Simulation summary

Within PBE, MgZnSe2 (R-3m) is found to have a mean electron effective mass of 0.22 electron masses.
Within PET-OMat-S (machine-learned potential), GaAlP2 (P3m1) is found to have a volume of 20.9 Å³ per atom.
Within PBEsol, ordered Nb0.75Ta0.25N (P-6m2) is found to have a volume of 10.4 Å³ per atom.
Within r²SCAN+rVV10, 2H-SiC (P63mc) (+1% biaxial strain in the (10-10) plane) is found to have a volume of 10.5 Å³ per atom. Experiment gives unstrained SiC (P63mc) a volume of 10.34 Å³/atom (diffraction).
fluorite-type LuH2 (Fm-3m) was studied in PBE, where its density of states within about 0.2 eV of the Fermi level equals 0.195 states/eV per atom and its mean Fermi velocity equals 7.141 10⁵ m/s.
Within PBE, rock salt LuS (Fm-3m) is found to have a density of states within about 0.4 eV of the Fermi level of 0.379 states/eV per atom.
Within LDA, rock-salt CsH (Fm-3m) is found to have a hole mass (harmonic mean over directions) of 0.528 m_e, a shear modulus (Hill average) of 8.00 GPa, a Young's modulus (Hill average) of 19.64 GPa, an elastic constant C11 of 34.07 GPa, an elastic constant C12 of 1.00 GPa and an elastic constant C44 of 4.69 GPa.
Within r2SCAN, wurtzite ZnS (P63mc) (-1% biaxial strain in the (11-20) plane) is found to have a mean electron effective mass of 0.20 electron masses. Experimentally, unstrained ZnS (P63mc) has an electron mass of 0.28 m_e (experimental value quoted from Madelung's 1992 compilation).